First-principles data

| formula | space group | system | measured | theory | remark | result |
|---|---|---|---|---|---|---|
| Al₃SbAs₂ (112̄0) | P3m1, no. 156 | 8.3 Å thick film | - | DFT (r2SCAN) | - | ionization energy 5.4 eV |
| BeHgZnTe₃ (0 1 0) | Cm, no. 8 | 4.3 Å thick film | - | PW91 | - | calculated minimum direct band gap 1.945 eV |
| TaNbO₅ | P2/m, no. 10 | - | - | MACE-MPA-0 (machine-learned potential) | doubtful: it relaxed to a cell whose proportions differ from the given one's by over 8% | average volume per atom 18 Å3/atom |
| L12 NiPt₃ | Pm3̄m, no. 221 | - | - | r2SCAN+rVV10 | doubtful | mixing enthalpy (reference states: Pt and Ni, both in space group Fm3̄m) -79.03 meV per atom |
| trigonal Te (101̄1) | P3₁21, no. 152 | 17.9 Å thick film | - | revPBE+D3(BJ) | - | surface energy 0.9 J m⁻² |
| ordered Sn₀.₃Ge₀.₃Si₀.₄ | Cm, no. 8 | neutral vacancy on the tin sublattice (next to 4 Si), 30-atom simulation cell, with respect to the elemental phases | - | DFT (PBE) | doubtful: it includes the strain energy of another functional's geometry | ΔEf 0.3 eV |
| NaCl-type TlI (1 1 0) | - | 10.1 Å thick film | bulk TlI (Cmcm): band gap = 2.87 eV (single crystal, 2 K, polarised reflectance) | PBE0@PBE | - | calculated minimum direct band gap 4.040 eV |
| GaAlNAs | P3m1, no. 156 | selenium on the arsenic site, 1-in-9 replacement | - | vdW-DF-cx | - | density of states within about 0.4 eV of the Fermi energy 0.114 states/eV per atom |
| ordered Ta₀.₅Nb₀.₅WO₄ | Cmm2, no. 35 | - | - | PET-OMAD-S (machine-learned potential) | - | B0 261 GPa |
| vulcanite CuTe | - | nanosheet, 1 monolayer | - | r2SCAN+D3(BJ) | - | WF 4.7 eV |
| SnGe₂SeTe₂ | P3m1, no. 156 | - | - | DFT (PBEsol) | - | average volume per atom 26 Å3/atom |
| In4GaTe5 | C2/m | - | - | MACE-MPA-0 (machine-learned potential) | - | B0 37 GPa |
| monoclinic Co₃Se₄ (0 0 1) | - | 10.6 Å thick film | - | DFT (PBEsol) | - | surface energy 1.3 J m⁻² |
| Cu2ZnSnS4 | I-4 | Ge substituting for Sn, 1 in 4 | - | DFT (PBE) | - | length of lattice vector a 5.444 Å; length of lattice vector c 10.86 Å; average distance from the impurity site to the 4 nearest atoms 2.307 Å; ΔV_atom/V_atom -1.662 % |
| BiBr3 | C2/m | sheet, 2 layers | - | PBE+D3(BJ) | - | average distance from each atom to its closest neighbor 2.887 Å; thickness between the outermost atoms 9.822 Å; avg. interlayer spacing 6.459 Å |
| ordered Sb₂Se₀.₅S₀.₅Te₂ | - | nanosheet | - | rSCAN | doubtful: it includes the strain energy of another functional's geometry | alloy formation energy referenced to the corresponding Sb₂SeTe₂ and Sb₂STe₂ sheets -0.907 meV per atom |